First-principles data

PBE run on wurtzite ZnTe (P63mc) finished: computed lowest direct bandgap = 1.149 eV; vs lab value: ZnTe (P63mc): band gap = 2.3 eV (nanostructure, micro-photoluminescence of single nanowires at room temperature)
AM05 run on NiAgCu2Al2 (No. 99), (110) face, 4.3 Å thick (remark: doubtful) finished: DOS within ~0.2 eV of EF = 0.488 states/eV per atom
r2SCAN run on Cu4Bi3SbS8 (Pm) finished: atomic volume = 21.7 Å3/atom
RPBE run on chalcopyrite BeSnAs2 (I-42d), (110) surface, 11.9 Å film (remark: doubtful: it includes the strain energy of another functional's geometry) finished: surface energy = 0.69 J/m²
PBE+D3(BJ) run on beta-GaSe (P63/mmc), sheet, 1 layer finished: E_vac − E_VBM = 5.84 eV; vs lab value: GaSe (P-6m2): ionisation energy = 5.4 eV (ultraviolet photoemission in ultrahigh vacuum)
r2SCAN run on titanium dioxide(B) (No. 12), (001) face, 6.3 Å thick finished: average nearest-neighbor distance = 1.859 Å, film thickness measured between the outermost atomic centers = 4.625 Å, shortest nearest-neighbor distance = 1.797 Å
optB88-vdW run on Ca3Zn6As3Bi2P (P31m) (remark: doubtful: it includes the strain energy of another functional's geometry) finished: formation energy referenced to the P3m1 phases of CaZn2AsBi and CaZn2AsP = 5.180 meV/atom
PET-MAD-S 1.6 (machine-learned potential) run on SnSi4Ge5 (No. 119), aluminum on the silicon site (site 1 of 2), 1 in every 12 substituted finished: substitution energy E_sub = -0.12 eV
PBE run on boron nitride (No. 187) finished: computed lowest direct bandgap = 4.443 eV; vs lab value: BN (hexagonal layered, P63/mmc): smallest direct gap = 6.36 eV (film, 300 K, photocurrent excitation spectroscopy)
PBE run on TiVCo2Si2 (No. 11), (010) face, 5.5 Å thick finished: computed VBM–CBM gap = 0.00 eV
r2SCAN+rVV10 run on W3MoS6Se2 (Pm), Br substituting for S (site 5 of 6), 1 in 12 (remark: doubtful: it includes the strain energy of another functional's geometry) finished: substitution energy E_sub = 1.62 eV
rVV10 run on SnPbSeTe (No. 160), bismuth on the tin site, 1 in every 7 substituted finished: cell parameter a = 4.495 Å, mean dopant–neighbour distance over the 6 closest atoms = 3.127 Å, relative change in volume per atom = -0.534 %
r2SCAN run on Be2YN2Br (No. 187), (11-20) face, 6.3 Å thick (remark: doubtful: it includes the strain energy of another functional's geometry) finished: surface energy = -0.67 J/m²
LDA run on TiBr3 (R-3) (remark: doubtful: it includes the strain energy of another functional's geometry) finished: ΔHf = -1.55 eV atom⁻¹; vs lab value: formation enthalpy = -546.4 kJ/mol (298 K)
PBE run on Ruddlesden–Popper Sr3Ti2O7 (No. 139), nitrogen on the oxygen site (site 3 of 3), 7.14% N substitution finished: cell parameter a = 3.939 Å, unit-cell parameter c = 20.58 Å, mean dopant–neighbour distance over the 2 closest atoms = 2.030 Å, relative change in volume per atom = 0.734 %
PBE run on HfCoNiSi2 (No. 119), neutral hafnium-site vacancy, 25 atoms per supercell finished: DOS within ~0.4 eV of EF = 0.640 states/eV per atom
PBEsol run on Ir3RhAs4I4, 2D form finished: DOS within ~0.4 eV of EF = 0.580 states/eV per atom
PBE+D3(BJ) run on GeBi2I2 (No. 166), 2D form, 1L finished: average nearest-neighbor distance = 3.060 Å, vertical distance between the top and bottom atoms = 7.323 Å, cell parameter a = 4.302 Å
PBEsol run on In2Al3P2As3 (No. 160) finished: atomic volume = 23.8 Å3/atom
PBE run on W2GeSi3 (Amm2), (010) surface, 11.5 Å film finished: DOS within ~0.2 eV of EF = 0.564 states/eV per atom
PBE0 run on PbCaZrTiO6 (I-4) (remark: doubtful: it includes the strain energy of another functional's geometry) finished: formation energy referenced to the I-42m phases of PbCaTi2O6 and PbCaZr2O6 = 4.372 meV/atom
PET-OMat-S (machine-learned potential) run on Sc2InN3 (No. 164), mercury on the indium site, +3% (0001) biaxial strain ({111} of the parent cubic lattice), 1 out of 4 replaced finished: substitution energy E_sub = 3.06 eV
PET-MAD-S 1.6 (machine-learned potential) run on HgZnSeTe (No. 160), (11-20) face, 4.3 Å thick finished: surface energy = 0.23 J/m²
PBE run on Hf3ZrO8 (No. 121) (remark: doubtful: it includes the strain energy of another functional's geometry) finished: ΔHf = -3.52 eV atom⁻¹